First-principles data

HfTiO4 in Pmc21, neutral Hf vacancy, 24-atom cell by LDA (remark: doubtful: the run may have ended in a false, metastable or unconverged electronic or spin state) => net spin magnetic moment per cell 0.000 μ_B, largest atomic spin magnetic moment 0.000 μ_B
KHF2 in I4/mcm, #140 by PBE+D3 => formation energy from the elements -2.49 eV/atom [observed: formation enthalpy -927.8 kJ/mol (298.15 K, evaluated thermochemical table)]
Ba3ZrNb2O9 in P-3m1 by PBEsol => N(E) within ~0.4 eV of E_F 0.224 states/eV per atom
ordered Ge0.5SiSn0.5C in P3m1, #156, neutral vacant tin site, 24 atoms per supercell by PW91 => N(E) within ~0.4 eV of E_F 0.228 states/eV per atom
AgAlCl4 in C2/m, #12 by LDA (remark: doubtful: it includes the strain energy of another functional's geometry) => formation energy from the elements -1.29 eV/atom
CdZn4S4Se in R3m by PET-MAD-S 1.6 (machine-learned potential) => B_0 68 GPa
YCl, sheet by PBEsol => WF 4.73 eV
ordered Ta0.4Nb0.6C in R-3m, #166, tungsten incorporated on the tantalum sublattice, 1 of 8 replaced by r2SCAN => lattice constant a 3.160 Å, c-axis length 38.70 Å, mean distance between the dopant and its 6 nearest neighbours 2.219 Å, lattice volume change on a per-atom basis -0.356 %